First-principles data

r2SCAN+rVV10 run on orthorhombic Be₂CaBN₃ (Amm2, No. 38) finished: formation enthalpy = -1.21 eV atom⁻¹
r2SCAN+D4 run on monoclinic LiGe₂As₃ (Cc, No. 9) finished: mean atomic volume = 22.6 Å³/atom
DFT (r2SCAN) run on rhombohedral Cr₂C₃N₆ (R3̄c, No. 167) finished: magnetization M = 0.55 μB/atom
r2SCAN, from the Fermi surface run on ThMn2Al3 (P6/mmm) finished: mean plasma frequency = 4.16 eV
vdW-DF3-opt2 run on monoclinic TaTeSe (C2/m, No. 12) finished: magnetization M = 0.00 μB/atom
DFT (PBEsol) run on rhombohedral In₂ErPmTe₄ (R3̄m, No. 166) finished: isochoric thermal pressure coefficient γ_V at room temperature calculated with PBEsol = 1.96 MPa/K, adiabatic temperature rise per unit pressure at room temperature (PBEsol) = 14.3 K/GPa
DFT (r2SCAN) run on ZrSi2-type HfSi₂ finished: mean atomic volume = 16.2 Å³/atom [experimental value: volume 16.23 Å³/atom (diffraction)]
DFT (r2SCAN) run on Sr2GeO4 (P21/c) finished: mean atomic volume = 14.9 Å³/atom
DFT (PBEsol) run on orthorhombic Pd₃NaSi₂ (Imma, No. 74) finished: bulk elastic modulus = 123 GPa
DFT (PBEsol) run on marcasite RuP₂ finished: isochoric thermal pressure coefficient γ_V at room temperature calculated with PBEsol = 2.94 MPa/K
r2SCAN+rVV10 run on orthorhombic SbF₃ (Ama2, No. 40) finished: calculated E_gap = 5.06 eV [experimental value: optical gap 4.3 eV (UV-vis-NIR absorption edge)]
DFT (r2SCAN) run on rhombohedral ThZrCN₄ (R3m, No. 160) finished: calculated E_gap = 1.89 eV
DFT (r2SCAN) run on orthorhombic TiCa₂O₄ (Pbca, No. 61) finished: static ε_r = 59.7
hybrid DFT (HSE06) run on tetragonal LaCs₅Te₈ (I4̄, No. 82) finished: calculated E_gap = 1.34 eV
DFT (r2SCAN) run on hexagonal Pt₃SrSi₂ (P6/mmm, No. 191) finished: magnetization M = 0.00 μB/atom
r2SCANh run on rhombohedral KNaI₂O₆ (R3, No. 146) finished: formation enthalpy = -0.92 eV atom⁻¹
r2SCAN+rVV10 run on NaLi3I4 (R-3m) finished: static ε_r = 12.7
DFT (r2SCAN) run on La3Mg2Ag3Cd (Amm2) finished: mass per unit volume = 6.40 g/cm³, energy above the convex hull of competing phases = -8 meV/atom, cohesive energy (E_coh) = 3.07 eV atom⁻¹, electronic density of states at the Fermi level N(E_F) = 1.00 per eV per atom
r2SCAN+rVV10 run on tetragonal Cd₂CsAsI₂ (P4̄m2, No. 115) finished: splitting between the top two valence bands at the VBM = 0.49 eV, minimum interband spacing to the next-higher band over near-edge electron states = 1.42 eV, minimum splitting between the top two valence bands near the VBM = 0.17 eV, abs(E_c↑ − E_c↓) = 0.00 eV, splitting between the spin-up and spin-down valence band maxima = 0.00 eV
DFT (r2SCAN) run on orthorhombic HgRaTeS (Cmc2₁, No. 36) finished: calculated Kane energy at the minimum direct band gap = 3.02 eV, calculated energy of the absorption threshold above the fundamental gap = 0.05 eV
DFT (PBEsol) run on rhombohedral PdBa₂Li₇ (R3m, No. 160) finished: mass per unit volume = 2.69 g/cm³, electronic density of states at the Fermi level N(E_F) = 0.59 per eV per atom
hybrid DFT (HSE06) run on TiO2 (Pmmn) finished: calculated E_g^dir = 4.70 eV [experimental value: TiO2 (anatase, I41/amd): smallest direct gap 3.5 eV]
linear response in PBEsol run on tetragonal HfH (P4₂/mmc, No. 131) finished: λ_e-ph = 0.32
DFT (r2SCAN) run on half-Heusler PdMgSb (F4̄3m, No. 216) finished: magnetization M = 0.00 μB/atom